{"formula": "LaPS4", "sg": "P21/c", "xc": "r2SCAN+rVV10", "formation energy [eV per atom]": -1.27}
{"formula": "Cu2TlIn6Bi", "sg": "P4mm", "xc": "r2SCAN with the coupling to phonons", "Sommerfeld coefficient γ in r2SCAN [mJ/(mol K²)]": 18.17}
{"formula": "aluminum orthotantalate", "sg": "C2/m", "xc": "r2SCAN", "highest vibration at Γ, without the longitudinal shift [cm⁻¹]": 954, "strongest Raman line between 120 and 400 cm⁻¹ [cm⁻¹]": 283, "scattering efficiency of the strongest Raman line between 120 and 400 cm⁻¹ [10⁻⁹ per cm and steradian]": 30.5, "scattering efficiency of all the Raman lines between 120 and 400 cm⁻¹, longitudinal ones aside [10⁻⁹ per cm and steradian]": 106.8, "share of the strongest Raman line between 120 and 400 cm⁻¹ in the spectrum's area [%]": 6}
{"formula": "BaO", "sg": "R3m", "xc": "r2SCAN", "electronic permittivity": 3.95, "lowest optical vibration at Γ [cm⁻¹]": 12, "highest vibration at Γ, with the longitudinal shift [cm⁻¹]": 412, "mean frequency of the polar vibrations [cm⁻¹]": 26, "lab value": "BaO (Fm-3m): electronic permittivity 3.83"}
{"formula": "KCa2YO4", "sg": "Cm", "xc": "r2SCAN+rVV10", "magnetic moment [μB per atom]": 0.00}
{"formula": "Mg2NbN3", "sg": "P-1", "xc": "r2SCAN", "formation energy [eV per atom]": -1.23}
{"formula": "Ni2AlGe", "sg": "Fm-3m", "xc": "r2SCAN", "magnetic moment [μB per atom]": 0.00}
{"formula": "CaPb2Cl6", "sg": "I4/mmm", "xc": "r2SCAN, of the electrons alone", "birefringence": 0.011, "refractive index": 1.966}
{"formula": "Cs4PtAu3", "sg": "P-6m2", "xc": "r2SCAN+rVV10", "width of the clear window above the lowest plasmon [eV]": 0.00, "width of the hyperbolic range of photon energy [eV]": 1.80, "chroma C*": 10, "lightness L*": 63, "redness a*": 2, "yellowness b*": 9}
{"formula": "cadmium hydroxide bromide", "sg": "P21/c", "xc": "r2SCAN+rVV10", "magnetic moment [μB per atom]": 0.00}
{"formula": "Li7CaGe2", "sg": "R-3m", "xc": "r2SCAN", "density [g/cm³]": 2.17, "energy above competing phases [meV/atom]": 62, "cohesive energy [eV/atom]": 2.40, "states at Fermi level [per eV per atom]": 0.24}
{"formula": "O3-NaRhO2", "xc": "HSE06", "calculated least direct gap [eV]": 3.37, "lab value": "band gap 1.8 eV (298 K, UV-vis diffuse reflectance)"}
{"formula": "ZrGeSi", "sg": "Cmcm", "xc": "r2SCAN", "phonon-limited resistivity at 300 K [μΩ cm]": 20.5}
{"formula": "Hg2Sb4O5Br4", "sg": "P21/c", "xc": "an independent-particle absorption spectrum (r2SCAN, shifted to HSE06's gap)", "birefringence at 589 nm": 0.319, "refractive index at 589 nm": 2.27, "calculated height of the onset of absorption above the band gap [eV]": 0.22}
{"formula": "RbMgBO3", "sg": "P213", "xc": "at 0 K, r2SCAN+rVV10", "largest clamped Pockels coefficient r [pm/V]": 0.19, "clamped n³r in the best direction [pm/V]": 0.7, "largest clamped n³r over the permittivity along the field [pm/V]": 0.13}
{"formula": "PbFCl-type LaSeF", "sg": "P4/nmm", "xc": "r2SCAN", "formation energy [eV per atom]": -3.34}